First-principles data

compound  symmetry  system  experiment  method  remark  result
Mo3ReS8  Imm2  +1% biaxial strain in the (001) plane  -  LDA  -  volume 17.0 Å³/atom
Cu3AsSe4  I-42m  at 3 GPa  -  LDA  -  change in volume -3.422 %
PtPd3Si4  Pm  -  -  PET-OMat-S (machine-learned potential)  -  volume 15.2 Å³/atom
Ca3MnReSe7  #107  -  -  PBEsol  -  volume 23.9 Å³/atom
Fe2PtPdNi4  #47  biaxially strained by +2% in the (001) plane  -  PBE  -  net moment 1.19 μB/atom
ordered Sn0.5Ge0.5  #194  -  -  r2SCAN  -  density of states within about 0.2 eV of the Fermi level 0.485 states/eV per atom; mean Fermi velocity 10.45 10⁵ m/s
ZrWAlC  #156  ordered, space group P3m1, 33% unlike pairs  -  rSCAN  doubtful: it includes the strain energy of another functional's geometry  energy of formation -0.44 eV/atom
3R-tungsten disulfide  -  at p = 0.5 GPa  WS2 (3R, R3m) at ambient pressure: smallest direct gap = 2.06 eV (77 K, A exciton transition energy, exciton binding not added)  PBE  -  theoretical smallest direct gap 1.944 eV
RbLuS2  R-3m  -  -  PBE  -  mean electron mass 0.52 m_e
TaWS2Se2  #156  biaxially strained by -3% in the (0001) plane  -  PBE+D3(BJ)  -  strain normal to the (0001) plane 0.849 %
TiTa3C4  #47  -  -  LDA  doubtful: the k-mesh, or the interpolation on it, may be too coarse  density of states at the Fermi level 0.367 states/eV per atom
CsTlTiF6  #156  uniaxial strain ε = -2% along [11-20]  -  PBEsol  -  energy relative to the unstrained cell 0.709 meV/atom; uniaxial stress, positive in tension -0.535 GPa
W2TiVO8  #71  -  -  PET-OMat-S (machine-learned potential)  not the ground state; doubtful: it relaxed to a cell whose proportions differ from the given one's by over 8%  bulk modulus 206 GPa
ordered Sn0.1Si0.9  #160  -  -  MACE-MPA-0 (machine-learned potential)  -  elastic constant C44 33.67 GPa; Poisson's ratio (Hill average) 0.286; Vickers hardness (empirical estimate) 5.970 GPa; longitudinal speed of sound in a polycrystal 6.839 km/s; transverse speed of sound in a polycrystal 3.741 km/s; elastic Debye temperature 444.3 K
NiCu  #141  -  -  PBE  -  resistivity times mean free path, ρλ (along c) 12.76 10⁻¹⁶ Ω m²
GaBAsSb  Pmm2  -  -  LDA  doubtful: it includes the strain energy of another functional's geometry  energy of formation 0.18 eV/atom
cubic PbTiO3  Pm-3m  -  PbTiO3 (P4mm): Debye temperature = 337 K (polycrystal, calorimetric, specific heat)  PET-OMAD-S (machine-learned potential)  -  longitudinal speed of sound in a polycrystal 5.974 km/s; transverse speed of sound in a polycrystal 3.311 km/s; elastic Debye temperature 479.1 K
TiGeSi2O8  #71  -  -  PBEsol  -  volume 8.9 Å³/atom
GaAl2B2N5  #8  -  -  HSE06@PBE  -  theoretical smallest direct gap 4.360 eV
Ti3W2Al11  #99  -  -  LDA  -  density of states within about 0.4 eV of the Fermi level 0.418 states/eV per atom
FeNi3Ge2O8  #14  -  -  r2SCAN  -  net moment 0.00 μB/atom
MnRuCo2Pt2Ni2  P4/mmm  -1.2% biaxial strain in the (001) plane  -  PBE  -  density of states within about 0.4 eV of the Fermi level 1.109 states/eV per atom; spin polarisation near the Fermi level -5.86 %; largest spin moment on one atom 3.337 μB; energy relative to the unstrained cell 3.047 meV/atom; mean in-plane stress, positive in tension -3.340 GPa
LaAg2  #191  -  -  r2SCAN  -  lowest optical phonon at the zone centre (negative if imaginary) 73.42 cm⁻¹
NaO3Br  #198  at the lattice parameters of NaO3Cl  unstrained NaO3Br (P213): optical gap = 4.85 eV (single crystal, fundamental absorption, indirect transitions, optical absorption)  r2SCAN  -  theoretical band gap 4.88 eV
InBiSb4Se6Te3  -  isolated sheet  -  r2SCAN+D4  doubtful  ionization energy 5.52 eV
In2YAlN4  #156  biaxially strained by +0.75% in the (0001) plane  -  HSE06@PBE  -  theoretical smallest direct gap 1.580 eV
DyGaO3  R3c  -  -  MACE-MPA-0 (machine-learned potential)  -  bulk modulus 128 GPa
CSi9  #82  -  -  GFN1-xTB (tight binding)  -  theoretical smallest direct gap 1.042 eV
TaNBr  #164  (0001) in-plane biaxial strain of +4.5%, no out-of-plane cell relaxation  -  PBE+D3(BJ)  -  theoretical band gap 0.00 eV
nickel disilicide  #225  (001) in-plane biaxial strain of +2.4%, no out-of-plane cell relaxation  -  PBEsol  -  density of states within about 0.2 eV of the Fermi level 0.321 states/eV per atom; mean Fermi velocity 6.962 10⁵ m/s
CuNi2O3  #12  uniaxial strain ε = -0.8% along [001]  -  PBEsol  -  longest distance from Ni to its first shell of neighbours 2.111 Å; mean transverse strain 0.289 %
GaAlInP3  #156  -  -  PET-MAD-S 1.6 (machine-learned potential)  -  bulk modulus 73 GPa